Computed values

Crystal  Symmetry  Case  Method  Result  lab value
BeSi2Sb2  I41/amd, tetragonal  -  r²SCAN+rVV10  cell volume per atom 23.3 A^3/atom  -
FeRhIn6  Pmn21  (111) surface  PBEsol  E_surf 0.96 J/m^2  -
NiCo2SnO6  P-1, triclinic  -  r²SCAN+U+rVV10  largest site-resolved magnetic moment 1.66 Bohr magnetons; magnetization 0.00 T; ferromagnetic stabilization energy relative to the lowest competing magnetic order -7 meV per magnetic atom  -
TaAu2  P4/nmm, tetragonal  spin polarization neglected  r2SCAN  density 18.10 g/cm^3; energy of cohesion 5.03 eV atom⁻¹; total DOS at the Fermi energy 0.351 per eV per atom  -
InGa3Te8Cl12  R32, rhombohedral  -  r²SCAN+rVV10  net magnetic moment μ 0.00 μB per atom  -
V2FeIr  P-3c1  -  r2SCAN  net magnetic moment μ 0.00 μB per atom  -
Na5Cd4ReO10  C2/m, monoclinic  -  r²SCAN+rVV10  density 6.14 g/cm^3; ΔE vs. competing phases 57 meV/atom; energy of cohesion 4.01 eV atom⁻¹  -
lithium nickelate  C2/c, monoclinic  -  r²SCAN+U  computed smallest valence-to-conduction band separation at the same k-point 0.77 eV  LiNiO2 (R-3m): band gap = 0.4 eV (powder)